Computed values

Task: estimate the HISS result for HgZn3S3Te (R3m).
Answer: calculated direct gap E_g,dir 0.171 eV

Task: estimate the HSE result for TaBiV2O10 (Amm2).
Answer: calculated direct gap E_g,dir 2.492 eV

Task: estimate the GW (G₀W₀@r2SCAN) result for ZrSe2I2 (C2/m) (-1% biaxial strain in the (001) plane).
Answer: calculated direct gap E_g,dir 2.325 eV

Q: What does r²SCAN give for Sc2C3N6 (R-3c)?
A: The calculated direct gap E_g,dir is 3.731 eV.

Q: What does GW (G₀W₀@r2SCAN) give for LaSi2TaO8 (I-4m2)?
A: The calculated direct gap E_g,dir is 5.024 eV.

Task: estimate the r²SCAN result for chalcopyrite AgInS2 (-4.5% biaxial strain in the (001) plane).
Answer: calculated direct gap E_g,dir 0.809 eV
In the lab, unstrained AgInS2 (chalcopyrite, I-42d) shows a band gap of 1.9 eV.

Q: What does sX-LDA give for Na2H2ClF3 (Pm)?
A: The calculated direct gap E_g,dir is 5.523 eV.

Q: What does HISS+SOC give for Hg2ZnSSe2 (Imm2)?
A: The calculated direct gap E_g,dir is 0.949 eV and the orientationally averaged effective hole mass (harmonic average) is 0.190 m₀.

Q: What does r2SCANh give for COS (R3m) (at 1.5 GPa)?
A: The calculated direct gap E_g,dir is 5.919 eV.

Q: What does HSE give for AlSb (F-43m)?
A: The calculated direct gap E_g,dir is 2.264 eV.
When AlSb (F-43m) is measured, the smallest direct gap is 2.3 eV (zincblende, 295 K, critical point E0, electroreflectance).

Q: What does HSE give for RuP4 (C2221)?
A: The calculated direct gap E_g,dir is 1.954 eV.
Experimentally, RuP4 (r, CdP4 type, P21/c) has a band gap of 0.38 eV (powder, 300 to 500 K, thermal gap, twice the resistivity activation energy, resistivity vs temperature).

Task: estimate the HSE result for Sn2As2Te5 (P-3m1) (+1% biaxial strain in the (0001) plane).
Answer: calculated direct gap E_g,dir 0.298 eV

Task: estimate the r²SCAN result for CsCl2 (C2/m).
Answer: calculated direct gap E_g,dir 2.692 eV

Q: What does HSE give for Pb5SnTe6 (C2/m) (+2.25% biaxial strain in the (100) plane, other dimensions held)?
A: The calculated direct gap E_g,dir is 0.955 eV.

Task: estimate the LDA result for GeBi4Te7 (P-3m1) (-1% biaxial strain in the (0001) plane).
Answer: calculated direct gap E_g,dir 0.563 eV
In experiments on unstrained GeBi4Te7 (layered, alternating Bi2Te3 quintuple and GeBi2Te4 septuple layers, PbBi4Te7 type, P-3m1), the band gap is 0.17 eV (single crystal, 23 K, ARPES).

Q: What does B3LYP give for B2NP (P-4m2) (+2% biaxial strain in the (001) plane)?
A: The calculated direct gap E_g,dir is 2.182 eV.